Compound	Symmetry	Case	Functional	Mean atomic volume [Å³/atom]	observed
AlB5P6	P-6m2	-	PBE+D3(BJ)	16.9	-
InAlO<sub>3</sub> (indium aluminum oxide)	R3m, no. 160	-	SCAN	10.8	-
ZrTi3O8	P-4m2	at 4 GPa	rigid-ion Morse (force field)	12.0	-
ordered Cd<sub>0.5</sub>Zn<sub>0.5</sub>Te	R3m, no. 160	-	r2SCAN meta-GGA	31.6	-
AuIn3	P42/mnm	-	DFT-LDA	25.1	-
HfTiVN3	I4mm	+1.2% biaxial strain in the (001) plane	GGA-PBEsol	10.1	-
ordered PbHf<sub>0.5</sub>Ti<sub>0.5</sub>O<sub>3</sub>	I4/m, no. 87	-0.8% isotropic strain within the (001) plane	GGA-PBE	13.2	-
SnPtS<sub>4</sub> (tin platinum sulfide)	C2/m, no. 12	+3% [001] uniaxial strain	PBE+D3(BJ)	21.0	-
Cu<sub>2</sub>PbO<sub>2</sub> (copper lead oxide)	C2/c, no. 15	-	vdW-DF2	17.7	volume = 15.08 Å³/atom (diffraction)
Pb<sub>2</sub>CGe	Pmn2<sub>1</sub>, no. 31	-	GGA-PBEsol	24.3	-
LiLu<sub>4</sub>ScS<sub>8</sub> (lithium lutetium scandium sulfide)	F-43m, no. 216	-	PET-OMat-S (machine-learned potential)	23.8	-
BaS	P63/mmc	+1.6% uniaxial strain along [1-100]	GGA-PBEsol	32.1	unstrained BaS (Fm-3m): volume = 32.58 Å³/atom (diffraction)